Calculated properties

According to r²SCAN+rVV10, the lithium iron gallium telluride Li2FeGaTe4 (P-4m2) has a vertical energy spacing from the valence band edge to the next band below of 0.20 eV, a smallest vertical gap to the next band up among states near the conduction band edge of 0.16 eV and a minimum splitting between the top two valence bands near the VBM of 0.00 eV. At the GGA-PBEsol level, the thorium cobalt boride ThCo2B2 (I4/mmm) shows a 300 K nanowire resistivity for a square cross section 8 nm on a side of 12.6 uOhm cm. At the r²SCAN+rVV10 level, alpha-BrNTi shows a lowest optical phonon frequency ω_opt(Γ) of 70 cm⁻¹, a highest zone-centre vibrational frequency including the LO shift of 735 cm⁻¹ and a mean polar phonon frequency of 158 cm⁻¹. At the r²SCAN level, the potassium silver zinc sulfide KAgZnS2 (I-4m2) shows a volumetric mass density of 4.14 g cm⁻³, a signed distance to the hull of all other phases (positive above) of 109 meV per atom and an E_coh of 3.00 eV/atom. At the r²SCAN+D3 level, HLu2O2Sb (Fmm2) shows a total magnetic moment per atom of 0.0 μB/atom. At the r²SCAN level, URh2Pd intermetallic (P4/mmm) shows a formation energy from the elements of -0.7 eV/atom. At the r²SCAN level, TiPd2Pt (I4/mmm) shows a total magnetic moment per atom of 0.0 μB/atom. According to Boltzmann equation in PET-OMAD, on a structure that the potential relaxed and DFT didn't, the cesium barium cadmium antimonide Cs2BaCdSb2 (Pmc21) (temperature: 300) has a coherence (tunnelling) conductivity normalised to total κ_L at room temperature (BTE, MLIP force constants) of 26 %, a relative weight of the four-phonon channel in the scattering of phonons that carry heat, from MLIP-based Boltzmann transport at room temperature of 11 % and a phonon MFP at 50% of cumulative κ_L at room temperature from the Boltzmann transport equation with an MLIP of 9.5 nm. According to r²SCAN+rVV10, harmonic, the sodium gold selenide NaAuSe (Pnma) (element: Na) has a lowest Γ-point optical phonon frequency (r2SCAN, negative if imaginary) of 26 cm⁻¹, an ω_max(Γ) (r2SCAN, no LO-TO splitting) of 235 cm⁻¹, a lowest cell-doubling phonon frequency (r2SCAN, negative if imaginary) of 20 cm⁻¹, a softest unstable phonon frequency calculated with the r2SCAN functional (negative, or 0 if there is none) of 0 cm⁻¹, a highest frequency in the r²SCAN phonon dispersion of 245 cm⁻¹ and an avg. phonon freq. (DFT, r2SCAN) of 114 cm⁻¹. At the HSE level, the yttrium tungsten oxide Y6WO12 (R-3) shows a total magnetic moment per atom of 0.0 μB/atom. According to r²SCAN, BaNi2Al9 intermetallic (P6/mmm) has a 300 K resistivity of 8-nm-wide square nanowires calculated with the r²SCAN functional of 35.7 uOhm cm. According to DD-r²SCANH with spin-orbit coupling, HSeY (P63/mmc) has a calculated band gap of 3.0 eV. At the r²SCAN level, CaAu intermetallic (Pm-3m) shows a formation energy from the elements of -0.8 eV/atom. At the r²SCAN level, rock-salt YAs (Fm-3m) shows a volumetric mass density of 5.51 g cm⁻³ and a D(E_F) of 0.08 per eV per atom. As measured, it has a density of 5.59 g/cm³ (cubic). According to r²SCAN+rVV10, klockmannite CuSe (P63/mmc) has a V/N of 20 Å³/atom. When it is measured, the volume is 19.31 Å³/atom (diffraction). According to r²SCAN+rVV10, CO3Pb (R3m) has a total magnetic moment per atom of 0.0 μB/atom. According to r²SCAN+rVV10, Bi2C2Zr3 (R-3m) has a V/N of 20 Å³/atom. According to r²SCAN, C4HgMgN4S4 (I-4) has a V/N of 20 Å³/atom. According to r²SCAN+rVV10, the strontium cadmium selenide Sr5Cd2Se7 (C2/m) (temperature: 300) has a r2SCAN BTE 4ph share of heat-carrying phonon scattering at room temperature of 20 % and a phonon mean free path at 50% cumulative lattice thermal conductivity at room temperature (BTE, r2SCAN) of 4.4 nm. According to r²SCAN, Zr2Cu2Cd intermetallic (P4/mbm) has a total magnetic moment per atom of 0.0 μB/atom. According to r²SCAN+U, the nickel indium oxide NiInO3 (R3) has a total magnetic moment per atom of 0.2 μB/atom. At the r²SCAN, of the electrons alone, at long wavelengths level, FLiO3S (C2/m) shows a birefringence magnitude of 0.039 and a refr. index of 1.456. According to the Bethe-Salpeter equation (on r²SCAN's bands), Tl3AsO4 (P63) has an E_b^BSE (lowest singlet exciton) of 0.344 eV and an energy of the first non-dark singlet exciton relative to the lowest singlet of 160 meV. At the r²SCAN+rVV10 level, the tantalum molybdenum selenide TaMoSe (P4/nmm) shows a volumetric mass density of 10.74 g cm⁻³, a signed distance to the hull of all other phases (positive above) of 159 meV per atom, an E_coh of 6.08 eV/atom and a D(E_F) of 0.57 per eV per atom.